We ran r2SCAN+U on tetragonal MnCrAsO₆ (P4₂nm) and found that its max. atomic moment is 2.50 Bohr magnetons, its spontaneous magnetization is 0.00 T and its magnetic energy difference ΔE = E_other − E_FM (lowest-energy other order) is -28 meV per magnetic atom. We ran r2SCANh on tetragonal CuGaSi₂N₄ (I4̄) and found that its theoretical E_g (direct) is 3.33 eV, its mass density is 5.11 g cm⁻³ and its decomposition energy ΔE_d (compound minus competing phases) is 79 meV/atom. When monoclinic Na₇NbSiSe₈ (P2₁) is calculated with r²SCAN, the mass density is 3.41 g cm⁻³, the decomposition energy ΔE_d (compound minus competing phases) is 4 meV/atom and the atomization energy per atom is 3.43 eV atom⁻¹. We ran r2SCAN+U on monoclinic CuFeInO₄ (Cm) and found that its mass density is 6.04 g cm⁻³ and its decomposition energy ΔE_d (compound minus competing phases) is 86 meV/atom. We ran r2SCAN+U on MnCl2 (P-3m1) and found that its E_form is -1.62 eV atom⁻¹. Experimentally, MnCl2 (R-3m) has a formation enthalpy of -478 kJ/mol. We ran r²SCAN on hexagonal LaPdSb (P6₃mc) and found that its E_form is -1.27 eV atom⁻¹. When orthorhombic AgBaGdTe₃ (Cmcm) is calculated with GGA-PBE, the V/N is 33.3 Å³ per atom. When orthorhombic Ba₂MnFeO₅ (Aem2) is calculated with PBE+U, the mass density is 5.85 g cm⁻³. When monoclinic KMoN₂F₄ (Cm) is calculated with r2SCAN+U, the E_form is -1.97 eV atom⁻¹. We ran HSE on cubic K₂MnPdF₆ (Fm3̄m) and found that its V/N is 15.3 Å³ per atom. We ran r²SCAN on rhombohedral La₇As₈ (R3̄) and found that its mass density is 5.80 g cm⁻³, its decomposition energy ΔE_d (compound minus competing phases) is 177 meV/atom, its atomization energy per atom is 4.91 eV atom⁻¹ and its electronic density of states at the Fermi level N(E_F) is 0.48 per eV per atom. When tetragonal MgScAlS₄ (I4̄) is calculated with GGA-PBE, the E_form is -1.37 eV atom⁻¹. When TmHf5NiSb2 (Amm2) is calculated with r²SCAN, the mass density is 11.90 g cm⁻³, the decomposition energy ΔE_d (compound minus competing phases) is 55 meV/atom and the electronic density of states at the Fermi level N(E_F) is 0.63 per eV per atom. When Fe₂AlO₄ spinel is calculated with r2SCAN+U, the magnetic moment is 0.00 μB per atom. We ran HSE on trigonal AgBiTeI₂ (P3m1) and found that its theoretical E_g (direct) is 1.03 eV. When tetragonal Rb₅AuSn₄ (I4̄) is calculated with r²SCAN, the mass density is 4.14 g cm⁻³, the decomposition energy ΔE_d (compound minus competing phases) is 39 meV/atom and the atomization energy per atom is 2.35 eV atom⁻¹. When tetragonal MgTi₄Pd₄Al (P4/mmm) is calculated with r²SCAN, the modulus of rigidity is 39.6 GPa and the modulus of elasticity in tension is 108 GPa. When monoclinic CsTi₂ICl₄ (C2/m) is calculated with r2SCAN+rVV10, the theoretical E_g (direct) is 0.87 eV. We ran HSEsol on cubic RbTaBr₆ (F4̄3m) and found that its V/N is 36.5 Å³ per atom. We ran GGA-PBE on wolframite nickel(II) tungstate and found that its theoretical E_g (direct) is 1.23 eV. In the lab, NiWO4 (P2/c) shows a smallest direct gap of 3.0 eV (nanostructure, UV-Vis-NIR absorbance). When monoclinic lutetium oxysulfate (C2/c) is calculated with PBEsol, Reuss's bound at 300 K, the B_R (300 K, PBEsol) is 129.3 GPa. We ran r²SCAN on NiCu2Zn (I-4m2) and found that its V/N is 11.5 Å³ per atom. Experiment gives NiCu2Zn (P4/mmm) a volume of 12.01 Å³/atom (diffraction). When hexagonal HfNF (P6₃/mmc) is calculated with r²SCAN, the theoretical band gap is 0.41 eV. We ran r²SCAN on orthorhombic CaPbEu₂Se₄ (Pmmm) and found that its magnetic moment is 0.00 μB per atom.